## zinc-blende CdTe (space group F-43m)
r²SCAN+rVV10 results
volume: 35 Å^3/atom
lab value: volume 34.01 Å³/atom (diffraction)

## NbCoPd4 (space group No. 38)
GGA-PBEsol results
volume: 14 Å^3/atom

## Cu2OF2 (space group Fddd)
r²SCAN+U+rVV10 results
volume: 14 Å^3/atom

## Ni3HfO5 (space group No. 14)
r²SCAN+U results
volume: 10 Å^3/atom